Heusler Co₂FeGa by r²SCAN → maximum atomic magnetic moment μ_max 2.95 μ_B, magnetic polarization J 1.32 T, absolute spin polarisation at the Fermi level 6 %; vs experiment: saturation moment per atom 1.26 μB
Ti3Fe3CoAl (Pmm2) by r²SCAN (remark: the magnetic order is undecided) → maximum atomic magnetic moment μ_max 0.40 μ_B, magnetic polarization J 0.01 T, absolute spin polarisation at the Fermi level 57 %, magnetic energy difference ΔE = E_other − E_FM (lowest-energy other order) 2 meV per magnetic atom
Mg2Ti3B2O4 (R-3m) by HSE06 → maximum atomic magnetic moment μ_max 1.14 μ_B, magnetic polarization J 0.00 T
yttrium niobium germanide YNbGe (P4/nmm, tetragonal) by r²SCAN → maximum atomic magnetic moment μ_max 0.23 μ_B, magnetic polarization J 0.13 T, absolute spin polarisation at the Fermi level 42 %, magnetic energy difference ΔE = E_other − E_FM (lowest-energy other order) 7 meV per magnetic atom
vanadium zinc boride VZnB (Cmcm, orthorhombic) by r²SCAN (remark: the magnetic order is undecided) → maximum atomic magnetic moment μ_max 0.36 μ_B, magnetic polarization J 0.16 T, absolute spin polarisation at the Fermi level 6 %, magnetic energy difference ΔE = E_other − E_FM (lowest-energy other order) 0.0 meV per magnetic atom
titanium copper antimonide Ti₂CuSb₃ (P4̄m2, tetragonal) by r²SCAN (remark: the magnetic order is undecided) → maximum atomic magnetic moment μ_max 0.19 μ_B, magnetic polarization J 0.05 T, absolute spin polarisation at the Fermi level 14 %
intermetallic KBa (P3̄m1, trigonal) by r²SCAN → maximum atomic magnetic moment μ_max 0.12 μ_B, magnetic polarization J 0.01 T, absolute spin polarisation at the Fermi level 30 %
Ni3FeO4 (C2/m) by r2SCAN+U → maximum atomic magnetic moment μ_max 3.39 μ_B, magnetic polarization J 0.31 T, magnetic energy difference ΔE = E_other − E_FM (lowest-energy other order) -93 meV per magnetic atom
Mg2Ru2Al (I4/mmm) by PBEsol (remark: the magnetic order is undecided) → maximum atomic magnetic moment μ_max 0.32 μ_B, magnetic polarization J 0.11 T, absolute spin polarisation at the Fermi level 6 %, magnetic energy difference ΔE = E_other − E_FM (lowest-energy other order) 0.0 meV per magnetic atom
niobium vanadium sulfide Nb₅V₄S (Amm2, orthorhombic) by r²SCAN → maximum atomic magnetic moment μ_max 1.43 μ_B, magnetic polarization J 0.00 T, absolute spin polarisation at the Fermi level 0.0 %, magnetic energy difference ΔE = E_other − E_FM (lowest-energy other order) -44 meV per magnetic atom
Fe₃GeTe₂ (P6₃/mmc, hexagonal) by PBE → maximum atomic magnetic moment μ_max 2.45 μ_B, magnetic polarization J 0.60 T, absolute spin polarisation at the Fermi level 30 %, magnetic energy difference ΔE = E_other − E_FM (lowest-energy other order) 1 meV per magnetic atom; vs experiment: ordered moment 1.625 μB (for Fe, saturation moment per Fe at 0 K), saturation moment per atom 0.7391 μB (2 K, vibrating-sample magnetometry)
ScRuSb (R-3m) by r²SCAN (remark: the magnetic order is undecided) → maximum atomic magnetic moment μ_max 0.26 μ_B, magnetic polarization J 0.08 T, absolute spin polarisation at the Fermi level 26 %, magnetic energy difference ΔE = E_other − E_FM (lowest-energy other order) 3 meV per magnetic atom
calcium manganese hydride Ca₂MnH₆ (Fm3̄m, cubic) by r²SCAN → maximum atomic magnetic moment μ_max 0.77 μ_B, magnetic polarization J 0.00 T, magnetic energy difference ΔE = E_other − E_FM (lowest-energy other order) -2 meV per magnetic atom
Ti3Co3BeB2 (P-62m) by r²SCAN (remark: the magnetic order is undecided) → maximum atomic magnetic moment μ_max 0.95 μ_B, magnetic polarization J 0.07 T, absolute spin polarisation at the Fermi level 35 %, magnetic energy difference ΔE = E_other − E_FM (lowest-energy other order) -4 meV per magnetic atom
L12 Fe₃Al (Pm3̄m, cubic) by r²SCAN → maximum atomic magnetic moment μ_max 2.58 μ_B, magnetic polarization J 1.74 T, absolute spin polarisation at the Fermi level 47 %, magnetic energy difference ΔE = E_other − E_FM (lowest-energy other order) 136 meV per magnetic atom; vs experiment: Fe3Al (Fm-3m): saturation magnetisation 1.1 T (293 K); Fe3Al (phase not stated): ordered moment 1.46 μB (for Fe, Fe_A site, simple-cubic sublattice, neutron diffraction)
TlCrSnS4 (P2/m) by r2SCAN+rVV10 → maximum atomic magnetic moment μ_max 2.75 μ_B, magnetic polarization J 0.00 T, magnetic energy difference ΔE = E_other − E_FM (lowest-energy other order) -20 meV per magnetic atom